First-principles data

We ran r²SCAN+rVV10 on SnMg₂Cl₆ (#162) and found that its volume per atom is 24.2 Å3/atom.

We ran r²SCAN+rVV10 on C₁₂H₁₂CdI₂N₂ (#15) and found that its volume per atom is 12.2 Å3/atom.

We ran r²SCAN+rVV10 on C₈HN₄O₂Rb (#14) and found that its volume per atom is 13.1 Å3/atom.

When AlFe₂Y (#51) is calculated with r²SCAN, the volume per atom is 17.4 Å3/atom.

We ran r²SCAN on Mn₄VNb₅ (#123) and found that its volume per atom is 14.5 Å3/atom.

We ran r²SCAN+U on VScF₆ (#225) and found that its volume per atom is 15.4 Å3/atom.

We ran r²SCAN on Y2Sc2Ge2N (I4/mmm) and found that its volume per atom is 20.0 Å3/atom.

We ran r²SCAN+rVV10 on Bi₂Ba₃Na₃As (#189) and found that its volume per atom is 34.5 Å3/atom.

In the lab, Hf (P63/mmc) shows a volume of 22.38 Å³/atom (diffraction). We ran r²SCAN on hcp hafnium (#194) and found that its volume per atom is 22.4 Å3/atom.

We ran r²SCAN on RhZnAc₂O₆ (#14) and found that its volume per atom is 13.0 Å3/atom.

We ran r²SCAN on Zn₂DyGdAs₂O₂ (#99) and found that its volume per atom is 17.3 Å3/atom.

When RhRuHfSc (#216) is calculated with r²SCAN, the volume per atom is 16.7 Å3/atom.

When NpAlBa₂S₆ (#225) is calculated with r²SCAN, the volume per atom is 24.4 Å3/atom.

When Ba12SrAu5 (Immm) is calculated with r²SCAN, the volume per atom is 47.4 Å3/atom.

When KZnBe2F8 (R-3) is calculated with r²SCAN, the volume per atom is 12.0 Å3/atom.

When Rh₂Mg₉La (#141) is calculated with r²SCAN, the volume per atom is 21.1 Å3/atom.

We ran r²SCAN on ZnLa₂O₂ (#139) and found that its volume per atom is 21.9 Å3/atom.

We ran r²SCAN on CsPm(SeO4)2 (P-3) and found that its volume per atom is 20.0 Å3/atom.

When Ca3Mg2Ga (Cmmm) is calculated with r²SCAN, the volume per atom is 28.5 Å3/atom.

We ran r²SCAN+rVV10 on PbLiKS₂ (#12) and found that its volume per atom is 26.0 Å3/atom.

We ran r²SCAN on Zn₅Ag₃ (#65) and found that its volume per atom is 15.2 Å3/atom.

We ran r²SCAN on Cd₂HgO₂Cl₂ (#12) and found that its volume per atom is 19.8 Å3/atom.

When SnPdLi₄ (#63) is calculated with r²SCAN, the volume per atom is 15.9 Å3/atom.

We ran r²SCAN on RaLi₃P₂ (#12) and found that its volume per atom is 20.5 Å3/atom.

When Co2Np (Fd-3m) is measured, the volume is 14.56 Å³/atom (diffraction). When Co₂Np (#160) is calculated with r²SCAN, the volume per atom is 14.9 Å3/atom.

When CuK₂F₅ (#123) is calculated with r²SCAN, the volume per atom is 16.3 Å3/atom.

We ran r²SCAN+rVV10 on Rb2USnS4 (P2/m) and found that its volume per atom is 28.3 Å3/atom.

When Tl2(BF4)F4 (C222) is calculated with r²SCAN, the volume per atom is 14.9 Å3/atom.

When Hf4GaGeC2 (P-6m2) is calculated with r²SCAN, the volume per atom is 16.0 Å3/atom.

When Pd₆Ba₂P₃ (#189) is calculated with r²SCAN, the volume per atom is 19.8 Å3/atom.

We ran r²SCAN on PuLi₁₂N₆ (#148) and found that its volume per atom is 10.4 Å3/atom.

We ran r²SCAN on RhNiCr₂ (#123) and found that its volume per atom is 12.6 Å3/atom.